DFT results

Task: estimate the DFT (LDA) result for NbPd (P4/nmm) (remark: without LO-TO splitting).
Answer: top optical phonon 234 cm⁻¹

Q: What does MACE-MPA-0 (machine-learned potential) give for PdCu4 (I4/m) (+1.5% uniaxial strain along [001])?
A: The energy relative to the unstrained cell is 0.644 meV/atom and the uniaxial stress, positive in tension is 1.107 GPa.

Q: What does HISS+SOC give for Na2LiAlI4 (I4/mmm) (remark: without LO-TO splitting)?
A: The top optical phonon is 215 cm⁻¹.

Task: estimate the WC result for CaCd2As2 (I4/mmm) (on the lattice of CaAg2As2).
Answer: density of states within about 0.2 eV of the Fermi level 0.210 states/eV per atom

Task: estimate the SevenNet-0 (machine-learned potential) result for BaPt2Zn2 (I4/mmm) (remark: without LO-TO splitting).
Answer: top optical phonon 146 cm⁻¹

Q: What does DFT (r2SCAN) give for PtIr2Cu3 (P-6m2)?
A: The density of states within about 0.2 eV of the Fermi level is 1.023 states/eV per atom.

Q: What does hybrid DFT (HSE06) give for Mg2TaAlB8 (P6/mmm)?
A: The calculated band gap is 0.0 eV.

Task: estimate the DFT (r2SCAN) result for SrCaPtCu (F-43m) (lattice parameters set to SrCaPtAu values).
Answer: mean distance to the nearest neighbour 3.152 Å and mean distance from the Cu site to its 8 nearest neighbours 3.152 Å

Task: estimate the mBEEF result for Ba2SrLu4O9 (R3).
Answer: hole mass (harmonic mean over directions) 1.175 m_e and energy of mixing from Ba3Lu4O9 and Sr3Lu4O9 in the R3 structure -9.960 meV/atom

Q: What does DFT (r2SCAN) give for V3Cu2 (I4/mmm) (pressure: 4 GPa)?
A: The volume is 12 Å³ per atom.

Q: What does hybrid DFT (HSE06) give for Ba2TlTaO6 (Fm-3m) (uniaxial ε_[001] = +1.6%, ε⊥ = 0)?
A: The lowest optical phonon at the zone centre (negative if imaginary) is -91.53 cm⁻¹.

Q: What does DFT-PBEsol give for LiOsF6 (P312) (remark: doubtful: two programs disagree under PBEsol)?
A: The energy of formation is -2.1 eV per atom.

Q: What does hybrid DFT (HSE06) give for K2TeO3 (P321)?
A: The calculated smallest direct gap is 4.913 eV.

Task: estimate the DFT (r2SCAN) result for SrCaY2Au4Zn4 (C2/m) (+1.2% biaxial strain in the (001) plane).
Answer: volume 22 Å³ per atom

Task: estimate the DFT-PBEsol result for WTiSiGe3 (Amm2).
Answer: longitudinal speed of sound in a polycrystal 6.146 km/s, transverse speed of sound in a polycrystal 3.809 km/s and elastic Debye temperature 509.6 K

Task: estimate the SCAN+rVV10 result for Ba2YAlO5 (Imma).
Answer: calculated band gap 3.4 eV

Q: What does DFT (r2SCAN) give for CdMnTe2 (Pmm2) (remark: not the ground state)?
A: The volume is 34 Å³ per atom.

Q: What does PBEsol+U+SOC give for VO2 (Fm-3m)?
A: The density of states within about 0.2 eV of the Fermi level is 0.633 states/eV per atom, the largest spin moment on one atom is 1.259 μB and the largest orbital moment on one atom, in size is 0.046 μB.

Task: estimate the hybrid DFT (HSE06) result for NbW3CN3 (P-6m2) (remark: doubtful: it includes the strain energy of another functional's geometry).
Answer: energy of formation -0.5 eV per atom

Q: What does DFT-PBEsol give for RbLi2BN2 (I4/mmm)?
A: The calculated band gap is 3.3 eV.

Task: estimate the PET-OMat-S (machine-learned potential) result for Zr2CSi (Pmn21) (remark: doubtful: it relaxed to a cell whose proportions differ from the given one's by over 8%).
Answer: volume 17 Å³ per atom

Task: estimate the vdW-DF-cx result for WSeTe (C2/m) (biaxial ε∥ = -3%, (100) plane).
Answer: density of states within about 0.2 eV of the Fermi level 0.297 states/eV per atom, energy relative to the unstrained cell 26.75 meV/atom and mean in-plane stress, positive in tension -6.216 GPa

Task: estimate the rigid-ion Morse (force field) result for delafossite CuAlO2 (R-3m).
Answer: volume 10 Å³ per atom
Experimentally, CuAlO2 (R-3m) has a volume of 10.04 Å³/atom (diffraction).

Q: What does r2SCAN+D3(BJ)+SOC give for HgCd2SSe2 (P3m1) (remark: doubtful: the gap is so narrow that the bands may be inverted)?
A: The mean electron mass is 0.05 electron masses.

Q: What does HISS give for FeSb2 (I4/mcm) (remark: doubtful)?
A: The volume is 22 Å³ per atom.
When FeSb2 (Pnnm) is measured, the volume is 20.32 Å³/atom (diffraction).

Q: What does rVV10 give for ordered Sn0.25Ge0.75Se0.25Te0.75 (Pm) (biaxial ε∥ = -1.5%, (001) plane) (remark: without LO-TO splitting)?
A: The top optical phonon is 191 cm⁻¹.

Q: What does AM05 give for Mn2Al3 (I4/mmm)?
A: The density of states within about 0.4 eV of the Fermi level is 0.807 states/eV per atom, the spin polarisation near the Fermi level is -66.64 % and the largest spin moment on one atom is 1.397 μB.

Task: estimate the DFT-PBEsol result for Ag2LiInBr2Cl4 (P1).
Answer: mean electron mass 0.38 electron masses

Task: estimate the GW (G₀W₀@PBE) result for ZrMoSe3Te (P3m1).
Answer: density of states within about 0.2 eV of the Fermi level 0.332 states/eV per atom

Q: What does DFT (LDA) give for LiTlRuH6 (P312)?
A: The mean electron mass is 0.64 electron masses.

Q: What does TASK give for BAl4As5 (I-4)?
A: The hole mass (harmonic mean over directions) is 0.272 m_e.

Q: What does r2SCAN+D3(BJ) give for Bi3SbS3Te3 (Pm)?
A: The shortest distance from Sb to its first shell of neighbours is 2.694 Å and the longest distance from Sb to its first shell of neighbours is 2.971 Å.